crystal, space group, method, V/N [Å³/atom], measured
GeF3, R-3, r²SCAN, 13.6, -
LaNb4O6, "P4/mmm, No. 123", r²SCAN, 12.7, -
BaPo2, P42/mnm, rev-vdW-DF2, 50.3, -
CaTaN2, "Fd-3m, No. 227", r²SCAN, 12.0, -
LiF3, R-3c, r²SCAN, 10.4, -
Rb2TeI4Cl2, "I4/mmm, No. 139", r²SCAN, 40.5, -
LaPdP, P63/mmc, r²SCAN+rVV10, 20.9, -
TaVAl6, "Cmmm, No. 65", r²SCAN, 15.1, -
LiCuHfS3, Cmc21, r²SCAN, 17.6, -
HfTi2Sb, "I-4, No. 82", r²SCAN, 19.8, -
NaVO2F2, "P21, No. 4", r²SCAN, 12.7, volume = 12.96 Å³/atom (diffraction)
LaTmO3, "Pnma, No. 62", r²SCAN, 14.7, -
LiMgHg, I4mm, r²SCAN, 18.9, -
MnCoAs, "Pnma, No. 62", r²SCAN, 13.3, -
TiTeS, "P3m1, No. 156", r²SCAN+D4, 23.7, -
CsZrBrCl6, P-1, r²SCAN, 34.1, -